Measurements on CuSiO3 (dehydrated dioptase, R-3) find a band gap of 3.52 eV (powder, 300 K, UV-VIS reflectance). r2SCAN+U+rVV10 predicts that CuSiO₃ [#189] has a theoretical bandgap energy of 2.3 eV.